Relaxed structures from a DFT study of B on Ta's site in SrBi2Ta2O9 (Cmc21)

They can include metastable forms and reference structures, such as a clean host or a free molecule. Learned potentials proposed many of the starting structures, and made any amorphous part.

A periodic cell (BBi16O72Sr8Ta15, charge -2), relaxed in r2SCAN with forces of up to 0.19 eV/Å left:
112
Lattice="0 0 -11.1166 0 11.1055 -5.5583 12.5713 -2.7764 0" pbc="T T T"
O 10.295 8.449 -15.61
O 6.307 8.421 -15.122
O 8.65 4.566 -14.137
O 0.004 6.699 -14.085
O 3.949 7.342 -14.148
Ta 10.501 4.194 -14.025
Ta 2.094 6.979 -14.043
Sr 0.148 9.869 -14.047
Bi 5.01 3.992 -13.549
Bi 7.541 6.747 -13.542
Bi 5.015 9.556 -13.526
O 10.431 2.651 -12.84
O 2.09 5.494 -12.836
O 10.218 8.17 -12.804
O 1.736 8.377 -12.695
O 1.677 2.716 -12.604
O 10.897 5.482 -12.622
O 6.28 5.438 -12.356
O 6.264 2.653 -12.334
O 6.294 8.228 -12.344
O 8.621 0.997 -11.372
O 3.994 3.806 -11.431
O 12.566 7.25 -11.407
O 12.55 1.676 -11.337
O 8.631 6.45 -11.276
O 3.945 9.361 -11.334
Ta 10.49 1.375 -11.237
Ta 2.138 4.156 -11.213
Sr 0.042 6.948 -11.242
Ta 10.468 6.922 -11.248
Ta 2.101 9.769 -11.246
Sr 0.184 1.413 -10.963
Bi 5.013 1.534 -10.87
Bi 5.014 7.115 -10.751
Bi 7.562 -1.192 -10.722
Bi 7.511 4.343 -10.714
O 10.395 2.92 -10.068
O 2.195 5.772 -10.105
O 2.052 -0.059 -9.992
O 10.456 8.443 -10.039
O 1.773 2.996 -9.852
O 1.676 8.447 -9.875
O 10.809 0.111 -9.821
O 10.935 5.627 -9.845
O 6.213 0.104 -9.581
O 6.24 5.645 -9.57
O 6.297 8.425 -9.576
O 6.194 2.798 -9.527
O 8.509 -0.922 -8.638
O 8.643 4.536 -8.583
O 0.013 6.588 -8.611
O 3.934 7.377 -8.573
O 12.296 -1.613 -8.478
Ta 10.506 4.15 -8.486
Ta 2.082 6.937 -8.484
Ta 10.407 -1.419 -8.443
Sr 0.082 3.971 -8.4
Sr 0.012 9.75 -8.418
Bi 7.504 1.194 -8.033
Bi 7.536 6.712 -7.963
Bi 4.999 9.518 -7.967
O 3.932 1.67 -7.861
Bi 4.902 3.845 -7.901
B 2.679 1.46 -7.371
O 2.173 5.385 -7.282
O 10.396 8.172 -7.296
O 10.466 2.645 -7.248
O 2.218 0.163 -7.065
O 10.901 5.442 -7.085
O 1.623 8.215 -7.119
O 10.701 -0.099 -7.009
O 1.874 2.537 -6.959
O 6.283 -0.094 -6.769
O 6.242 5.429 -6.779
O 6.296 8.22 -6.806
O 6.32 2.687 -6.733
O 0.052 4.319 -5.849
O 8.638 6.485 -5.841
O 12.515 7.225 -5.805
O 3.965 9.3 -5.821
O 8.577 1.084 -5.689
Sr 0.002 1.418 -5.699
Ta 10.418 1.373 -5.683
O 3.981 3.812 -5.709
Ta 2.111 4.148 -5.667
Sr 12.557 4.124 -5.67
Ta 10.488 6.943 -5.698
Ta 2.108 9.722 -5.67
Bi 7.556 -1.224 -5.173
Bi 5.076 1.542 -5.199
Bi 7.544 4.33 -5.223
Bi 5.04 7.115 -5.213
O 10.526 2.907 -4.479
O 2.109 5.652 -4.47
O 2.107 0.101 -4.384
O 1.641 8.317 -4.366
O 10.877 0.1 -4.272
O 10.903 5.655 -4.288
O 1.715 2.868 -4.242
O 6.292 0.072 -3.99
O 6.329 2.863 -3.973
O 6.296 5.659 -4.015
O 12.56 -1.628 -3.013
O 8.643 -0.979 -3.01
Ta 10.505 -1.377 -2.885
Ta 2.096 1.416 -2.875
O 3.945 1.779 -2.938
Sr 0.003 4.179 -2.837
Bi 7.554 1.206 -2.415
O 2.115 -0.111 -1.67
O 10.899 -0.112 -1.472
O 6.212 -0.038 -1.203

A periodic cell (BBi16O72Sr8Ta15), relaxed in r2SCAN with forces of up to 0.33 eV/Å left:
112
Lattice="0 0 -11.1166 0 11.1055 -5.5583 12.5713 -2.7764 0" pbc="T T T"
O 10.542 8.398 -15.53
O 1.688 8.389 -15.385
O 6.323 8.447 -15.087
O 8.612 4.518 -14.183
O 12.552 3.934 -14.096
O 3.965 7.36 -14.113
Ta 10.469 4.136 -14.02
Sr 12.491 6.829 -13.966
Ta 2.111 6.955 -14.006
Bi 5.02 4.019 -13.529
Bi 7.541 6.784 -13.519
Bi 5.03 9.545 -13.521
O 2.14 5.424 -12.879
O 10.358 2.634 -12.802
O 10.45 8.204 -12.766
O 10.813 5.44 -12.611
O 1.694 8.177 -12.567
O 6.315 2.669 -12.354
O 6.287 5.449 -12.345
O 6.305 8.244 -12.33
O 12.536 1.741 -11.413
O 4.012 3.777 -11.404
O 3.941 9.33 -11.357
O 8.674 0.945 -11.34
O 8.6 6.515 -11.291
O 12.523 7.12 -11.262
Ta 2.079 9.721 -11.275
Ta 10.544 1.373 -11.238
Ta 2.152 4.185 -11.237
Ta 10.461 6.929 -11.213
Sr 0.007 6.969 -11.164
Sr 0.135 1.403 -11.139
Bi 5.082 1.567 -10.922
Bi 7.573 -1.176 -10.75
Bi 7.537 4.387 -10.725
Bi 4.995 7.17 -10.726
O 10.466 2.851 -9.971
O 1.604 2.977 -10.01
O 2.18 5.739 -10.037
O 10.415 8.41 -9.981
O 10.973 0.025 -9.842
O 10.851 5.593 -9.82
O 1.707 8.426 -9.822
O 2.079 0.074 -9.691
O 6.285 0.129 -9.57
O 6.222 2.838 -9.543
O 6.245 5.645 -9.521
O 6.303 8.452 -9.546
O 8.691 -1.031 -8.578
O 3.988 7.388 -8.562
Ta 10.509 -1.394 -8.468
Sr 0.118 4.126 -8.461
O 8.62 4.526 -8.525
O 0.042 6.708 -8.498
B 1.657 0.711 -8.381
O 0.192 0.999 -8.437
Ta 10.473 4.165 -8.449
Ta 2.117 7.01 -8.444
Sr 0.035 9.719 -8.404
Bi 7.512 1.275 -8.003
O 2.545 1.858 -7.968
Bi 5.04 4.108 -7.962
Bi 7.548 6.817 -7.959
Bi 5.019 9.552 -7.971
O 1.923 -0.28 -7.292
O 10.488 2.661 -7.208
O 2.21 5.473 -7.236
O 10.467 8.216 -7.226
O 10.936 -0.099 -7.082
O 1.706 2.702 -7.101
O 10.889 5.48 -7.057
O 1.783 8.311 -7.02
O 6.293 -0.075 -6.789
O 6.252 2.679 -6.828
O 6.248 5.497 -6.794
O 6.307 8.281 -6.77
O 8.664 0.986 -5.78
O 3.983 3.77 -5.797
O 0.086 4.354 -5.83
O 8.626 6.598 -5.795
Ta 10.507 1.345 -5.706
Sr 0.068 1.353 -5.699
Ta 2.142 4.18 -5.689
Sr 0.034 6.938 -5.665
Ta 10.493 6.927 -5.691
O 3.96 9.422 -5.696
O 0.026 9.956 -5.737
Ta 2.106 9.795 -5.553
Bi 7.565 -1.179 -5.193
Bi 5.031 1.585 -5.168
Bi 7.565 4.369 -5.154
Bi 5.019 7.184 -5.157
O 2.14 5.675 -4.472
O 2.132 0.084 -4.429
O 10.528 2.815 -4.438
O 10.93 0.032 -4.312
O 1.756 2.839 -4.298
O 10.838 5.577 -4.316
O 6.3 0.105 -3.984
O 6.321 2.888 -4.011
O 6.278 5.688 -4.008
O 8.664 -0.956 -2.985
O 0.022 1.116 -3.008
O 3.98 1.752 -2.972
Ta 10.525 -1.372 -2.894
Ta 2.111 1.426 -2.893
Sr 0.034 4.183 -2.885
Bi 7.623 1.193 -2.422
O 1.704 2.755 -1.569
O 10.936 -0.088 -1.497
O 2.123 -0.003 -1.522
O 6.27 -0.033 -1.197

A periodic cell (BBi16O72Sr8Ta15, charge +2), relaxed in r2SCAN with forces of up to 0.52 eV/Å left:
112
Lattice="0 0 -11.1166 0 11.1055 -5.5583 12.5713 -2.7764 0" pbc="T T T"
O 10.482 8.34 -15.48
O 1.703 8.335 -15.425
O 6.337 8.42 -15.101
O 8.605 4.393 -14.126
O 0.035 6.707 -14.072
O 3.972 7.355 -14.122
Ta 10.456 4.109 -14.015
Sr 12.421 6.75 -14.006
Ta 2.114 7.004 -14.021
Bi 5.06 4.02 -13.576
Bi 7.527 6.792 -13.515
Bi 5.037 9.555 -13.535
O 10.566 2.653 -12.694
O 2.174 5.521 -12.686
O 10.426 8.213 -12.731
O 1.758 2.765 -12.611
O 10.809 5.439 -12.62
O 1.708 8.286 -12.634
O 6.318 2.68 -12.371
O 6.27 5.457 -12.338
O 6.314 8.252 -12.34
O 3.945 9.367 -11.377
O 8.661 1.005 -11.293
O 3.982 3.739 -11.297
Ta 2.175 4.247 -11.255
O 8.603 6.521 -11.284
O 12.554 7.151 -11.325
Ta 2.087 9.745 -11.272
Ta 10.492 1.325 -11.222
O 0.124 4.321 -11.167
Sr 0.006 6.925 -11.209
Ta 10.461 6.918 -11.222
Sr 0.093 1.383 -11.143
Bi 5.106 1.544 -10.954
Bi 7.543 -1.213 -10.774
Bi 7.53 4.388 -10.749
Bi 5.011 7.18 -10.729
O 10.546 2.782 -9.903
O 10.88 5.556 -9.855
O 2.238 5.671 -9.923
O 1.733 8.413 -9.886
O 10.468 8.357 -9.926
O 10.917 -0.046 -9.839
O 2.034 0.01 -9.713
O 6.27 0.106 -9.581
O 1.711 2.889 -9.638
O 6.315 8.464 -9.556
O 6.234 2.814 -9.545
O 6.249 5.647 -9.523
O 3.989 7.431 -8.558
Ta 10.414 -1.415 -8.46
O 8.612 -1.072 -8.536
B 1.528 0.497 -8.481
O 0.166 0.904 -8.473
Sr 12.495 1.468 -8.473
O 2.38 2.335 -8.458
Ta 10.463 4.183 -8.457
O 8.621 4.512 -8.545
O 0.073 6.751 -8.5
Ta 2.122 7.014 -8.447
Sr 0.014 9.73 -8.447
Bi 7.489 1.29 -8.039
Bi 5.077 4.136 -7.993
Bi 7.562 6.828 -7.959
Bi 5.027 9.555 -8.003
O 2.046 -0.043 -7.286
O 1.651 2.868 -7.303
O 10.458 8.249 -7.175
O 10.91 -0.095 -7.101
O 10.528 2.71 -7.147
O 10.88 5.502 -7.083
O 2.227 5.606 -7.106
O 1.756 8.376 -7.06
O 6.276 -0.055 -6.798
O 6.268 2.699 -6.828
O 6.265 5.504 -6.79
O 6.317 8.295 -6.773
Sr 0.09 1.372 -5.768
O 3.957 3.729 -5.847
O 0.109 4.336 -5.822
O 8.611 6.573 -5.803
O 8.657 1.007 -5.748
Ta 10.493 1.328 -5.696
Ta 2.143 4.223 -5.672
Sr 0.002 6.925 -5.695
Ta 10.477 6.922 -5.695
O 12.565 7.159 -5.709
O 3.96 9.394 -5.698
Ta 2.106 9.743 -5.637
Bi 7.564 -1.171 -5.225
Bi 5.021 1.579 -5.192
Bi 7.562 4.361 -5.182
Bi 5.027 7.168 -5.17
O 2.121 0.07 -4.393
O 10.571 2.741 -4.36
O 10.95 -0.004 -4.331
O 1.759 2.801 -4.34
O 10.801 5.508 -4.324
O 2.176 5.582 -4.339
O 6.301 0.114 -4.001
O 6.306 2.879 -4.016
O 6.27 5.645 -3.991
O 8.676 -0.949 -3.003
O 3.978 1.752 -2.986
Ta 10.524 -1.376 -2.902
O 0.037 1.149 -2.946
Ta 2.114 1.431 -2.891
Sr 0.028 4.162 -2.896
Bi 7.593 1.205 -2.488
O 10.934 -0.059 -1.495
O 2.128 0.022 -1.495
O 6.289 -0.025 -1.214

A periodic cell (BBi16O72Sr8Ta15, charge +4), relaxed in r2SCAN with forces of up to 0.37 eV/Å left:
112
Lattice="0 0 -11.1166 0 11.1055 -5.5583 12.5713 -2.7764 0" pbc="T T T"
O 1.669 8.355 -15.455
O 10.44 8.351 -15.493
O 6.36 8.352 -15.044
O 8.6 4.406 -14.064
O 0.106 6.682 -14.095
O 3.968 7.713 -14.104
Ta 10.448 4.122 -14.021
Sr 12.412 6.817 -14.038
Ta 2.066 7.054 -14.029
Bi 5.032 4.017 -13.595
Bi 7.62 6.648 -13.475
Bi 5.265 9.411 -13.476
O 10.586 2.673 -12.701
O 2.288 5.559 -12.717
O 10.465 8.232 -12.733
O 1.653 8.314 -12.651
O 1.762 2.785 -12.643
O 10.862 5.461 -12.646
O 6.259 2.668 -12.357
O 6.275 5.403 -12.307
O 6.414 8.156 -12.272
O 3.959 9.542 -11.778
O 8.636 1.021 -11.263
O 3.973 3.677 -11.276
Ta 2.171 4.284 -11.282
O 8.624 6.472 -11.319
Ta 2.047 9.808 -11.342
O 0.026 9.953 -11.279
Ta 10.468 1.339 -11.224
Sr 0.085 1.41 -11.165
O 0.16 4.355 -11.203
Sr 0.009 6.945 -11.2
Ta 10.454 6.925 -11.231
Bi 4.967 1.595 -10.963
Bi 7.473 -1.229 -10.736
Bi 7.5 4.254 -10.73
Bi 5.061 7.04 -10.637
O 2.284 5.695 -9.954
O 10.912 -0.015 -9.859
O 10.551 2.802 -9.919
O 10.885 5.574 -9.866
O 10.423 8.366 -9.94
O 1.908 8.458 -9.936
O 2.013 0.053 -9.742
O 1.693 2.911 -9.66
O 6.219 2.701 -9.558
O 6.239 5.563 -9.517
O 6.317 8.423 -9.511
O 5.996 -0.134 -9.385
O 0.11 0.978 -8.561
O 0.116 6.794 -8.562
Ta 10.426 -1.394 -8.473
O 8.615 -1.044 -8.538
B 1.483 0.594 -8.528
Sr 12.517 1.485 -8.474
O 2.339 2.309 -8.476
Ta 10.461 4.198 -8.474
O 8.613 4.497 -8.53
Ta 2.143 7.032 -8.459
O 4.044 7.38 -8.497
Sr 0.035 9.731 -8.468
Bi 7.47 1.216 -7.957
Bi 5.052 4.06 -7.926
Bi 7.587 6.766 -7.898
Bi 4.995 9.511 -7.915
O 1.924 0.019 -7.322
O 1.668 2.862 -7.313
O 10.584 2.741 -7.155
O 10.467 8.261 -7.183
O 10.915 -0.056 -7.113
O 10.886 5.519 -7.108
O 2.223 5.604 -7.135
O 1.764 8.395 -7.089
O 6.266 -0.161 -6.753
O 6.285 2.658 -6.787
O 6.235 5.471 -6.76
O 6.334 8.275 -6.692
O 3.978 3.723 -5.853
O 8.638 1.066 -5.84
Sr 0.086 1.421 -5.779
O 0.143 4.367 -5.781
O 8.612 6.549 -5.829
Ta 10.479 1.351 -5.715
Sr 12.564 4.17 -5.727
Ta 2.166 4.265 -5.66
Ta 10.481 6.931 -5.703
O 12.554 7.169 -5.722
O 3.942 9.374 -5.724
Ta 2.091 9.766 -5.643
Bi 7.52 4.301 -5.191
Bi 5.014 7.13 -5.171
Bi 7.6 -1.252 -5.069
Bi 4.979 1.528 -5.117
O 2.194 0.107 -4.445
O 10.561 2.766 -4.365
O 2.345 5.648 -4.355
O 10.895 0.014 -4.347
O 1.787 2.836 -4.342
O 10.807 5.515 -4.324
O 6.295 0.09 -3.957
O 6.29 2.858 -3.986
O 6.249 5.607 -3.973
O 8.654 -0.976 -2.978
O 0.033 1.165 -3.004
O 3.988 1.751 -2.981
Ta 10.528 -1.374 -2.906
Ta 2.109 1.449 -2.905
Sr 0.007 4.153 -2.914
Bi 7.55 1.203 -2.426
O 2.11 0.03 -1.527
O 10.921 -0.041 -1.51
O 6.254 -0.024 -1.13

A periodic cell (BBi16O72Sr8Ta15, charge -1, atomic moments summing to 0.9 μB), relaxed in r2SCAN with forces of up to 0.37 eV/Å left:
112
Lattice="0 0 -11.1166 0 11.1055 -5.5583 12.5713 -2.7764 0" pbc="T T T"
O 10.283 8.447 -15.607
O 6.307 8.422 -15.114
O 8.647 4.558 -14.142
O 0.002 6.702 -14.099
O 3.95 7.348 -14.145
Sr 0.14 9.863 -14.055
Ta 10.508 4.192 -14.021
Ta 2.091 6.987 -14.037
Bi 5.014 3.986 -13.532
Bi 7.543 6.75 -13.527
Bi 5.023 9.537 -13.525
O 10.44 2.652 -12.836
O 2.077 5.499 -12.836
O 10.225 8.17 -12.8
O 1.732 8.382 -12.697
O 1.679 2.717 -12.61
O 10.898 5.484 -12.623
O 6.279 2.653 -12.316
O 6.281 5.441 -12.34
O 6.293 8.224 -12.337
O 8.623 0.991 -11.374
O 3.993 3.805 -11.439
O 3.941 9.352 -11.35
O 0.011 10.039 -11.415
O 12.551 1.668 -11.329
O 8.629 6.453 -11.269
Ta 10.493 1.375 -11.233
Ta 2.138 4.157 -11.214
Sr 0.04 6.942 -11.24
Ta 10.466 6.921 -11.247
Ta 2.096 9.759 -11.229
Sr 0.184 1.414 -10.97
Bi 5.021 1.523 -10.879
Bi 7.565 -1.194 -10.713
Bi 7.509 4.335 -10.712
Bi 5.004 7.106 -10.743
O 10.394 2.918 -10.065
O 2.197 5.775 -10.109
O 2.058 -0.05 -10.002
O 10.463 8.441 -10.038
O 1.778 2.995 -9.853
O 1.677 8.451 -9.873
O 10.802 0.105 -9.821
O 10.943 5.629 -9.85
O 6.219 0.118 -9.577
O 6.303 8.405 -9.576
O 6.187 2.815 -9.512
O 6.208 5.611 -9.539
O 8.504 -0.926 -8.616
O 8.644 4.544 -8.588
O 0.016 6.592 -8.612
O 3.933 7.376 -8.578
O 12.298 -1.615 -8.479
Ta 10.506 4.152 -8.487
Ta 2.081 6.931 -8.481
Ta 10.41 -1.422 -8.444
Sr 0.077 3.977 -8.409
Sr 0.005 9.751 -8.412
Bi 7.538 1.164 -8.012
Bi 7.55 6.728 -7.967
Bi 5.005 9.498 -7.957
O 3.883 1.707 -7.907
Bi 5.004 3.873 -7.858
B 2.638 1.477 -7.387
O 2.182 5.379 -7.294
O 10.4 8.176 -7.295
O 10.471 2.65 -7.245
O 2.235 0.173 -7.087
O 10.9 5.446 -7.088
O 1.625 8.213 -7.118
O 10.711 -0.094 -7.013
O 1.856 2.549 -6.974
O 6.274 -0.094 -6.762
O 6.246 5.407 -6.799
O 6.304 8.203 -6.797
O 6.336 2.659 -6.714
O 8.628 6.478 -5.86
O 3.99 3.83 -5.762
O 0.066 4.326 -5.847
O 12.51 7.222 -5.8
O 3.969 9.294 -5.818
Sr 12.556 -1.353 -5.684
O 8.579 1.072 -5.699
Ta 10.417 1.373 -5.685
Sr 12.549 4.135 -5.67
Ta 2.107 4.168 -5.662
Ta 10.482 6.944 -5.699
Ta 2.111 9.721 -5.671
Bi 7.553 -1.24 -5.168
Bi 5.101 1.522 -5.16
Bi 7.576 4.315 -5.168
Bi 5.025 7.126 -5.187
O 10.519 2.906 -4.479
O 2.123 5.661 -4.473
O 2.128 0.113 -4.402
O 1.644 8.32 -4.365
O 10.882 0.102 -4.274
O 1.747 2.871 -4.253
O 10.888 5.654 -4.291
O 6.291 0.058 -3.982
O 6.341 2.851 -3.955
O 6.301 5.656 -4.018
O 12.57 -1.622 -3.022
O 8.645 -0.983 -3.014
Ta 10.508 -1.375 -2.884
Ta 2.103 1.415 -2.872
O 3.957 1.777 -2.918
Sr 0.005 4.176 -2.837
Bi 7.569 1.192 -2.399
O 2.115 -0.119 -1.682
O 10.902 -0.11 -1.475
O 6.213 -0.046 -1.194

A periodic cell (BBi16O72Sr8Ta15, charge +1, atomic moments summing to 0.9 μB), relaxed in r2SCAN with forces of up to 0.56 eV/Å left:
112
Lattice="0 0 -11.1166 0 11.1055 -5.5583 12.5713 -2.7764 0" pbc="T T T"
O 10.516 8.394 -15.524
O 1.696 8.386 -15.384
O 6.333 8.447 -15.084
O 8.611 4.479 -14.165
O 0.001 6.722 -14.101
O 3.969 7.367 -14.097
Ta 10.464 4.128 -14.016
Sr 12.462 6.795 -13.965
Ta 2.114 6.982 -13.976
Bi 5.027 4.033 -13.531
Bi 7.536 6.797 -13.514
Bi 5.036 9.551 -13.52
O 10.426 2.633 -12.777
O 2.123 5.446 -12.847
O 10.447 8.202 -12.757
O 1.718 2.759 -12.671
O 10.812 5.435 -12.606
O 1.695 8.219 -12.57
O 6.321 2.682 -12.36
O 6.284 5.463 -12.338
O 6.312 8.255 -12.325
O 4.01 3.801 -11.409
O 3.94 9.348 -11.366
O 8.675 0.968 -11.323
O 0.006 4.466 -11.347
O 8.601 6.527 -11.278
O 12.542 7.13 -11.283
Ta 2.082 9.735 -11.255
Ta 10.531 1.361 -11.226
Ta 2.158 4.184 -11.224
Ta 10.457 6.922 -11.21
Sr 0.01 6.951 -11.168
Sr 0.132 1.41 -11.131
Bi 5.096 1.559 -10.939
Bi 7.561 -1.181 -10.758
Bi 7.53 4.386 -10.728
Bi 5.007 7.167 -10.727
O 10.494 2.836 -9.951
O 2.198 5.747 -10.037
O 10.447 8.405 -9.974
O 1.685 2.961 -9.928
O 10.96 0.009 -9.831
O 10.864 5.588 -9.823
O 1.727 8.437 -9.823
O 2.051 0.063 -9.714
O 6.278 0.134 -9.577
O 6.224 2.838 -9.548
O 6.25 5.651 -9.517
O 6.304 8.459 -9.545
O 8.663 -1.039 -8.556
Ta 10.471 -1.4 -8.463
O 0.169 0.96 -8.459
Sr 0.068 4.162 -8.466
O 8.623 4.52 -8.528
O 0.058 6.716 -8.504
O 3.989 7.389 -8.547
B 1.585 0.622 -8.443
Ta 10.471 4.171 -8.446
Ta 2.12 6.998 -8.449
Sr 0.026 9.72 -8.402
Bi 7.501 1.294 -8.015
O 2.469 1.921 -8.035
Bi 5.066 4.142 -7.965
Bi 7.555 6.833 -7.954
Bi 5.016 9.557 -7.975
O 1.968 -0.207 -7.303
O 2.211 5.43 -7.26
O 10.517 2.671 -7.195
O 10.464 8.217 -7.223
O 10.941 -0.1 -7.082
O 1.729 2.619 -7.12
O 10.888 5.482 -7.058
O 1.779 8.295 -7.012
O 6.289 -0.059 -6.79
O 6.26 2.697 -6.827
O 6.256 5.516 -6.786
O 6.314 8.298 -6.766
O 8.667 1.003 -5.771
O 3.979 3.771 -5.813
O 0.122 4.35 -5.843
O 8.622 6.598 -5.801
Sr 0.023 1.339 -5.671
Ta 10.502 1.341 -5.703
Sr 0.008 6.941 -5.66
Ta 10.485 6.931 -5.689
O 3.958 9.424 -5.7
O 0.017 9.953 -5.736
Ta 2.154 4.244 -5.64
Ta 2.102 9.762 -5.583
Bi 7.558 -1.178 -5.204
Bi 5.038 1.594 -5.159
Bi 7.569 4.371 -5.162
Bi 5.031 7.184 -5.152
O 2.187 5.697 -4.457
O 2.133 0.103 -4.436
O 10.554 2.803 -4.423
O 10.934 0.034 -4.309
O 1.761 2.841 -4.328
O 10.82 5.57 -4.312
O 6.302 0.113 -3.985
O 6.329 2.889 -4.007
O 6.287 5.686 -4.001
O 8.666 -0.956 -2.987
O 0.03 1.131 -2.999
O 3.978 1.761 -2.977
Ta 10.519 -1.37 -2.887
Ta 2.112 1.428 -2.885
Sr 0.023 4.183 -2.86
Bi 7.61 1.209 -2.445
O 10.935 -0.089 -1.487
O 2.122 -0.013 -1.537
O 6.274 -0.02 -1.201

A periodic cell (BBi16O72Sr8Ta15, charge +3, atomic moments summing to 0.9 μB), relaxed in r2SCAN with forces of up to 0.37 eV/Å left:
112
Lattice="0 0 -11.1166 0 11.1055 -5.5583 12.5713 -2.7764 0" pbc="T T T"
O 1.737 8.318 -15.42
O 10.572 8.405 -15.44
O 6.357 8.382 -15.121
O 8.653 4.544 -14.125
O 0.031 6.68 -14.082
O 3.973 7.288 -14.112
Ta 10.52 4.21 -14.015
Ta 2.105 6.924 -14.007
Sr 0.018 9.819 -14.038
Bi 5.01 4.03 -13.55
Bi 7.585 6.729 -13.541
Bi 5.112 9.451 -13.513
O 10.517 2.772 -12.68
O 2.109 5.462 -12.671
O 10.931 5.564 -12.652
O 10.576 8.338 -12.706
O 1.699 2.721 -12.6
O 1.731 8.255 -12.628
O 6.299 2.688 -12.363
O 6.29 5.459 -12.305
O 6.374 8.199 -12.302
O 3.973 9.371 -11.462
O 0.137 10.037 -11.367
O 8.594 1.075 -11.347
Ta 10.434 1.404 -11.252
O 3.932 3.742 -11.345
O 8.672 6.572 -11.33
Ta 10.492 6.955 -11.26
Sr 12.545 -1.35 -11.214
Ta 2.09 4.114 -11.217
O 0.018 4.354 -11.213
Sr 0.001 6.898 -11.246
Ta 2.109 9.626 -11.178
Bi 5.08 1.547 -10.952
Bi 7.507 -1.211 -10.792
Bi 5.076 7.083 -10.77
Bi 7.524 4.315 -10.731
O 10.785 0.048 -9.852
O 10.494 2.853 -9.9
O 2.152 5.607 -9.93
O 10.945 5.625 -9.882
O 10.525 8.384 -9.922
O 1.759 8.363 -9.846
O 2.226 -0.074 -9.664
O 1.716 2.794 -9.673
O 6.225 0.092 -9.576
O 6.226 2.832 -9.557
O 6.317 8.417 -9.558
O 6.275 5.641 -9.524
O 8.638 4.607 -8.566
Ta 10.369 -1.314 -8.458
O 8.55 -1.086 -8.515
O 2.989 -0.023 -8.501
O 0.136 1.387 -8.526
Sr 12.354 1.589 -8.459
B 1.246 2.221 -8.477
Ta 10.475 4.257 -8.458
O 0.044 6.781 -8.512
Ta 2.138 6.876 -8.468
O 3.973 7.328 -8.515
Sr 0 9.754 -8.441
Bi 7.469 1.265 -8.015
Bi 7.562 6.828 -7.974
Bi 5.036 9.524 -8.007
Bi 5.057 4.132 -7.937
O 2.143 -0.123 -7.394
O 1.646 2.755 -7.264
O 10.798 0.018 -7.096
O 10.484 2.804 -7.129
O 2.128 5.518 -7.133
O 10.913 5.588 -7.074
O 1.725 8.298 -7.084
O 10.519 8.316 -7.121
O 6.25 -0.085 -6.802
O 6.239 2.68 -6.82
O 6.291 5.49 -6.78
O 6.329 8.287 -6.767
O 3.92 3.746 -5.831
O 0.005 4.375 -5.766
Ta 2.12 9.58 -5.753
Sr 12.546 -1.346 -5.708
O 8.582 1.071 -5.727
Ta 10.424 1.405 -5.664
Ta 2.063 4.12 -5.701
Sr 12.561 4.128 -5.662
O 8.649 6.615 -5.742
Ta 10.486 6.962 -5.657
O 3.99 9.323 -5.725
O 0.105 10.025 -5.655
Bi 7.539 -1.187 -5.205
Bi 4.993 1.593 -5.165
Bi 5.028 7.119 -5.18
Bi 7.574 4.334 -5.144
O 2.204 0.039 -4.382
O 10.485 2.845 -4.358
O 2.123 5.534 -4.369
O 10.859 0.048 -4.308
O 1.715 2.763 -4.342
O 10.916 5.602 -4.306
O 6.257 0.087 -3.99
O 6.302 2.878 -3.994
O 6.282 5.631 -3.98
O 8.626 -1.016 -2.98
O 0.04 1.165 -2.953
O 3.952 1.834 -2.973
Ta 10.479 -1.356 -2.901
Ta 2.105 1.392 -2.889
Sr 0.015 4.159 -2.896
Bi 7.557 1.219 -2.479
O 2.179 -0.02 -1.51
O 10.865 0.003 -1.524
O 6.242 -0.025 -1.22
